DFT results

[WC] AlNbO4 in F-43m: volume = 23.7 Å³/atom
[rev-vdW-DF2] SiP in P-3m1: lattice constant a = 3.549 Å, lattice constant c = 7.532 Å, density = 2.387 g/cm³, mean distance to the nearest neighbour = 2.284 Å; vs observed: SiP (Cmc21): density = 2.4 g/cm³ (powder)
[PET-OMat-S (machine-learned potential)] LiRh2Mg in Fm-3m: bulk modulus = 103 GPa
[DFT-r2SCAN] W2B in I4/mcm: lattice constant a = 5.562 Å, lattice constant c = 4.757 Å, density = 17.09 g/cm³, mean distance to the nearest neighbour = 2.381 Å, shortest distance from B to its first shell of neighbours = 2.378 Å, longest distance from B to its first shell of neighbours = 2.383 Å; vs observed: a = 5.568, c = 4.744 Å (powder, X-ray diffraction), density = 17.09 g/cm³ (tetragonal, theoretical (X-ray) density)
[HSEsol] MgCdZnO3 in R3m: bulk modulus = 128 GPa
[DFT-HSE06] MnCo2Bi in Immm: volume = 15.1 Å³/atom
[DFT-PBEsol] Li2SrPbP2 in P-3m1: volume = 20.7 Å³/atom
[PET-OMat-S (machine-learned potential)] CsRbH2Br4 in I422: energy of formation = -1.17 eV/atom
[HSE06+D3] AlFBrI in R3m, fixed ScFBrI cell (remark: without LO-TO splitting): top optical phonon = 374 cm-1
[DFT (LDA)] HgZn3Se4 in R3m: volume = 23.3 Å³/atom
[DFT-r2SCAN] BaCaBiF in P4/nmm (remark: without LO-TO splitting): top optical phonon = 221 cm-1
[DFT-r2SCAN] NaBiZr2O6 in Imm2 (remark: doubtful): mean electron mass = 0.74 m_e